Within HISS, C20H8Cl4N2 (P21/c) (at 3 GPa) is found to have a calculated Eg (direct) of 0.877 eV. cubic Ba1 Mg1 O6 Ta1 Y1 (F-43m, No. 216) (in the BaMgLaTaO6 lattice) was studied in B1WC, where its calculated Eg (direct) equals 4.363 eV. rhombohedral Be3 S5 Se2 Zn4 (R3m, No. 160) was studied in HSE06 hybrid DFT, where its calculated Eg (direct) equals 3.867 eV. monoclinic C12 Cl8 N4 S2 (C2/m, No. 12) was studied in HSE06+D3(BJ), where its calculated Eg (direct) equals 1.040 eV. Within HSE06 hybrid DFT, SrHfS3 (Cmcm) is found to have a calculated Eg (direct) of 1.784 eV. Within revM11, orthorhombic Be1 Cd3 Se2 Te2 (Pmm2, No. 25) is found to have a calculated Eg (direct) of 5.814 eV and a median ħω of optical transitions of 10.12 eV. rhombohedral Pb1 Te2 Zn1 (R3m, No. 160) (under biaxial strain of -2% in the (0001) plane) was studied in HSE06+D3, where its calculated Eg (direct) equals 1.371 eV, its strain-induced change in total energy equals 6.250 meV per atom and its average in-plane stress (tensile positive) equals -1.434 GPa. Within HSE06 hybrid DFT, rhombohedral La2 O6 Sn1 Sr1 (R3, No. 146) (under biaxial strain of +2% in the (0001) plane) is found to have a calculated Eg (direct) of 5.176 eV, a strain-induced change in total energy of 9.196 meV per atom and an average in-plane stress (tensile positive) of 4.810 GPa. monoclinic Br2 C6 N4 S2 (P21/c, No. 14) (under 6 GPa) was studied in revM06, where its calculated Eg (direct) equals 3.134 eV. tetragonal Cd2 Pb2 S5 Sn1 (I4mm, No. 107) (under biaxial strain of -1% in the (110) plane) was studied in HSE06 hybrid DFT, where its calculated Eg (direct) equals 0.931 eV, its strain-induced change in total energy equals 1.958 meV per atom and its average in-plane stress (tensile positive) equals -1.205 GPa. Within AM05, rhombohedral Cl8 Mn3 Na2 (R-3m, No. 166) (120° magnetically ordered state) is found to have a calculated Eg (direct) of 2.118 eV. orthorhombic I3 Pb1 Tl1 (Cmcm, No. 63) (under biaxial strain of +3.6% in the (001) plane) was studied in HSE06@PBE, where its calculated Eg (direct) equals 2.712 eV. In experiments on unstrained I3 Pb1 Tl1 (Cmcm), the band gap is 2.25 eV (single crystal). Within HISS, hexagonal I3 Sc1 (P63/m, No. 176) is found to have a calculated Eg (direct) of 3.190 eV. Zn2In2S5 (R3m) (-2.25% biaxial strain in the (11-20) plane) was studied in DFT-LDA, where its calculated Eg (direct) equals 0.212 eV. Measurements on unstrained Zn2In2S5 (IIIa, R3m) find a band gap of 2.65 eV (77 K, direct, E perpendicular to c, reflection). monoclinic Cu2 S1 Si1 Te3 Zn1 (Pc, No. 7) was studied in r2SCAN meta-GGA, where its calculated Eg (direct) equals 0.667 eV. Within mBJ, trigonal ordered Cd0.75Zn0.25Se0.25Te0.75 (P3m1, No. 156) is found to have a calculated Eg (direct) of 1.538 eV. Within r2SCAN+D3(BJ), orthorhombic Cl2 Hg1 (Cmc21, No. 36) (in the HgBr2 lattice) is found to have a calculated Eg (direct) of 3.423 eV. Experiment gives unstrained Cl2 Hg1 (Pnma) a band gap of 4.4 eV. Within optB88-vdW, monoclinic ordered HfSe0.5Te0.25S1.25 (Cm, No. 8) is found to have a calculated Eg (direct) of 0.534 eV. orthorhombic As1 Ca2 Sb1 Zn1 (Cmc21, No. 36) was studied in N12-SX, where its calculated Eg (direct) equals 1.263 eV. BeCd6Se7 (R3) was studied in DD-r2SCANH, where its calculated Eg (direct) equals 1.953 eV. SrIn2O4 (Ama2) was studied in HSE06 hybrid DFT, where its calculated Eg (direct) equals 2.894 eV and its hole conductivity effective mass (directional harmonic mean) equals 1.332 m₀. In experiments on SrIn2O4 (orthorhombic, Pnma), the band gap is 3.67 eV (powder, diffuse reflectance). Within r2SCANh, rhombohedral Ga1 S1 (R-3m, No. 166) (under 2 GPa) is found to have a calculated Eg (direct) of 2.726 eV. In the lab, Ga1 S1 (3-layer polytype, R-3m) shows a band gap of 2.55 eV (film, room-temperature photoluminescence). An atomically thin sheet of ordered SnSe0.5Te0.5 (ε_biax = -1.2% in plane) was studied in HSE06 hybrid DFT, where its calculated Eg (direct) equals 0.774 eV, its strain-induced change in total energy equals 2.604 meV per atom and its average in-plane stress (tensile positive) equals -1.430 N/m. Within r2SCAN meta-GGA, Fe4Si3Ge3 (C222) (+1.5% uniaxial strain along [001], other dimensions held) is found to have a calculated Eg (direct) of 0.312 eV. Within PBEsol+D3(BJ), monoclinic C4H7BrINTe2 (Cc, No. 9) (under 9 GPa) is found to have a calculated Eg (direct) of 1.400 eV. rhombohedral Rb1 Rh1 S2 (R3m, No. 160) (in the CsRhS2 lattice) was studied in HSE06 hybrid DFT, where its calculated Eg (direct) equals 2.395 eV. CsAgS3 (C2/c) (+2% biaxial strain in the (001) plane, other dimensions held) was studied in r2SCAN meta-GGA, where its calculated Eg (direct) equals 1.876 eV. Within HSE06+D3(BJ), monoclinic C9H9ClO3 (P21, No. 4) (under 2 GPa) is found to have a calculated Eg (direct) of 4.189 eV and a hole conductivity effective mass (directional harmonic mean) of 1.930 m₀. monoclinic ZrO2 (P21/c, No. 14) ([010]–[100] shear strain: +4.5%) was studied in GW (G0W0@r2SCAN), where its calculated Eg (direct) equals 5.359 eV. When unstrained ZrO2 (monoclinic, P21/c) is measured, the smallest direct gap is 5.3 eV (electron energy loss spectroscopy). ScPb2TaO6 (P4/mbm) (-2% uniaxial strain along [100]) was studied in DFT (PBEsol), where its calculated Eg (direct) equals 1.707 eV. hexagonal Cs1 Te4 Tl1 Y2 (P-6m2, No. 187) was studied in TASK, where its calculated Eg (direct) equals 3.013 eV. tetragonal Ge2 O7 Sr3 (I4/mmm, No. 139) (+3% uniaxial deformation along [110]) was studied in HSE06 hybrid DFT, where its calculated Eg (direct) equals 3.638 eV.